HSE06 gives Ba2OTe in P3121 a computed smallest direct gap of 3.18 eV, a mass density of 4.72 g cm⁻³ and a formation energy with respect to competing phases of 63 meV/atom. In the lab, Ba2OTe (P4/nmm) shows an optical gap of 2.93 eV (for light polarised perpendicular to c, at an unstated temperature, by optical absorption, on a thin flake of a single crystal).
HSE06 predicts that defect chalcopyrite zinc indium selenide has a computed smallest direct gap of 1.95 eV. Experimentally, ZnIn2Se4 (I-4) has a smallest direct gap of 1.82 eV (thiogallate, 300 K, optical).
HSE06 gives Hf2TiO6 in P21/c (non-spin-polarized) a computed smallest direct gap of 4.26 eV and a mass density of 8.27 g cm⁻³.
HSE06 predicts that CuZn2AlTe4 in Pmn21 has a computed smallest direct gap of 2.24 eV.